trigonal CsKPbF6 (P312, no. 149)
functional: GGA-PBEsol
remark: without LO-TO splitting
highest zone-center phonon: 481 cm-1

tetragonal Cu5SbTe2 (I4/mmm, no. 139), fixed Ni5SbTe2 cell
functional: r²SCAN+rVV10
remark: without LO-TO splitting
highest zone-center phonon: 222 cm-1

trigonal Zr2TiVN4 (P3m1, no. 156)
functional: GGA-PBEsol
remark: without LO-TO splitting
highest zone-center phonon: 673 cm-1

trigonal SiP (P-3m1, no. 164), -1% (0001) biaxial strain
functional: r²SCAN+D3(BJ)
remark: without LO-TO splitting
highest zone-center phonon: 569 cm-1
experimental value: unstrained SiP (Cmc21): highest zone-centre phonon 554 cm⁻¹ (polarised Raman)

monoclinic MgSbO2F (P2_1/m, no. 11), uniaxial strain ε = +1% along [001]
functional: rVV10
remark: without LO-TO splitting
highest zone-center phonon: 635 cm-1

rhombohedral Li7TaO6 (R3, no. 146), uniaxial strain ε = -2.4% along [0001]
functional: GGA-PBEsol
remark: without LO-TO splitting
highest zone-center phonon: 748 cm-1

tetragonal Mg2YCu2 (I4/mmm, no. 139)
functional: GGA-PBEsol
remark: without LO-TO splitting
highest zone-center phonon: 333 cm-1

trigonal PdCd2 (P-3m1, no. 164)
functional: r²SCAN
remark: without LO-TO splitting
highest zone-center phonon: 171 cm-1

monoclinic CoSn (P2_1/m, no. 11)
functional: r²SCAN
remark: without LO-TO splitting
highest zone-center phonon: 267 cm-1

InB4P2Sb3 (R3m), at 4 GPa
functional: PET-OMat-S (machine-learned potential)
remark: without LO-TO splitting
highest zone-center phonon: 744 cm-1

rhombohedral GaAlAs2 (R-3m, no. 166)
functional: r²SCAN
remark: without LO-TO splitting
highest zone-center phonon: 234 cm-1

WZ InP, [11-20]–[0001] shear strain: +4.5%
functional: GFN1-xTB (tight binding)
remark: without LO-TO splitting
highest zone-center phonon: 337 cm-1
experimental value: unstrained InP (zincblende, F-43m): highest zone-centre phonon 308.2 cm⁻¹ (4.2 K, quoted from earlier work)